Calculated properties

Task: estimate the PBE result for ScCuS2 [P3m1] (ε_[0001] = -0.8%, uniaxial).
Answer: computed minimum direct band gap 1.501 eV
Experimentally, unstrained ScCuS2 (P3m1) has a smallest direct gap of 2.3 eV (optical absorption).

Q: What does LDA give for ZrTi3O8 [P-4m2]?
A: The computed minimum direct band gap is 2.174 eV.

Task: estimate the PBEsol result for NASICON-type CaTi4P6O24.
Answer: computed minimum direct band gap 2.926 eV

Q: What does HSE06 give for In3GaTe2Se2 [C2] (ε_[001] = -1.6%, uniaxial)?
A: The computed minimum direct band gap is 0.764 eV.